Zn2GaV3O11 in P-1
functional: r2SCAN (on a learned potential's structures, which DFT didn't relax again where its forces were small, with any size correction from that potential's own relaxations)
lowest energy barrier for long-range migration of interstitial Cu: 0.265 eV

ordered Hf0.5Zr0.5B2 in Pmmm
functional: r2SCAN
formation enthalpy: -1.07 eV per atom

ordered ZnTe0.5Se0.5 in P-4m2
functional: HSE06+D3
formation enthalpy: -0.66 eV per atom

wolframite indium niobate
functional: HSE06
atomic volume: 12.0 Å³ per atom
observed: volume = 11.96 Å³/atom (diffraction)

scheelite-type LuVO4 in I41/a
functional: HSE06
atomic volume: 11.4 Å³ per atom
observed: LuVO4 (I41/amd): volume = 12.80 Å³/atom (298 K, diffraction)

Mn2Fe3Ga3 in Cm
functional: r2SCAN
crystal density: 7.68 g/cc
E_compound − E_competing phases: 75 meV per atom
cohesive energy (E_coh): 3.73 eV per atom
electronic DOS g(E_F): 0.51 per eV per atom

CaGeVO4 in Pnma
functional: r2SCAN+U
crystal density: 4.11 g/cc
E_compound − E_competing phases: 103 meV per atom

Y4IrGa12 in Im-3m
functional: r2SCAN
atomic volume: 18.4 Å³ per atom

LiScS2 in R-3m
functional: HSE06
formation enthalpy: -1.97 eV per atom

γ-Cu5Zn8
functional: r2SCAN+rVV10
Wulff shape elongation: 1
flatness of the Wulff construction: 1
⟨γ⟩_Wulff: 1.672 J/m²
E_f of a 5 nm nanoparticle: 0.035 eV per atom
Wulff crystal sphericity: 0.97

Ni8InB15O32 in P1
functional: r2SCAN+U
atomic volume: 8.0 Å³ per atom

Pd4Te3Cl4 in P-1
functional: HSE06+D3
formation enthalpy: -0.56 eV per atom

AgCu2PSe4 in I-42m, (102) surface
functional: r2SCAN
surface energy per unit area: 0.36 J/m²

niobium monosulfide in P-6m2
functional: r2SCAN+rVV10
rigidity modulus: 108 GPa
modulus of elasticity: 274 GPa

Bi15Sc16WO48 in R3
functional: r2SCAN
remark: the magnetic order is undecided
highest magnetic moment on any atom: 1.37 μ_B
net magnetization: 0.03 T
E(lowest non-FM order) − E(FM): 0.0 meV per magnetic atom

PdAsS in Pbcn
functional: HSE06+D3
atomic volume: 18.8 Å³ per atom
observed: PdAsS (P213): volume = 17.56 Å³/atom (diffraction)

CeNi4Zn in P-6m2, neutral missing Zn atom, under zinc-rich conditions
functional: r2SCAN
ΔE_f: 1.01 eV

Ag2CuPSe4 in P1, without spin polarization
functional: r2SCAN
computed electronic band gap: 0.88 eV

bismuth oxysulfide in Pnnm, Sn-for-Bi substitution
functional: the study of a defect (r2SCAN, against HSE06's band edges)
defect formation energy for a midgap Fermi level, minimized over the allowed atomic chemical potentials: 0.86 eV

Ag2HgGeTeSe3 in P1, neutral missing Ag atom, under silver-rich conditions
functional: r2SCAN
ΔE_f: 0.50 eV

pyrochlore Lu2V2O7, (1 1 1)-oriented surface
functional: r2SCAN+U
remark: may be polar
surface energy per unit area: 1.05 J/m²

CdIn4As4S in R3m, (10-11)-oriented surface
functional: r2SCAN
surface energy per unit area: 0.75 J/m²

Hg2Al(BC4N4)3(CN)4 in P3m1
functional: HSE06+D3
computed electronic band gap: 6.17 eV

BeSiAsP in Cc, Cu on Si's site
functional: the study of a defect (r2SCAN, against HSE06's band edges, with one trapped carrier's self-interaction removed)
defect formation energy for a midgap Fermi level, minimized over the allowed atomic chemical potentials: 1.95 eV

Zr2CN in P4/mmm
functional: r2SCAN
formation enthalpy: -1.52 eV per atom

cesium triborate in P212121
functional: HSE06
computed E_g (direct): 7.24 eV
observed: optical gap = 7.42 eV (absorption edge)

ordered GeSe0.75S0.25 in Pmn21
functional: r2SCAN
net magnetization: 0.00 μB/atom

ZrIrBe in Pmma
functional: r2SCAN
bulk modulus K: 190 GPa

MnBO3 in C2/c
functional: HSE06
atomic volume: 9.1 Å³ per atom

DyRh2P2 in P4/nmm, (1 0 1)-oriented surface
functional: r2SCAN
surface energy per unit area: 1.21 J/m²

LiAg3Au3 in P63/m
functional: r2SCAN
atomic volume: 17.0 Å³ per atom

SrAl2Sb2O7 in R32
functional: r2SCAN+rVV10
net magnetization: 0.00 μB/atom